DFT results

compound, space group, measured, method, result
KCu₃S₂, "R3̄m, no. 166", "KCu3S2 (C2/m): band gap 1.46 eV (powder, UV-vis absorption)", HSE06 hybrid DFT, calculated band gap Eg 1.17 eV
chalcopyrite CuAlS₂, -, "hole mass 1.1 m_e (single crystal, heavy holes, topmost valence band V1, from exciton translation mass 1.0-1.3, exciton reflectivity analysis)", DFT (PBEsol), directionally averaged hole effective mass (harmonic mean) 0.656 m0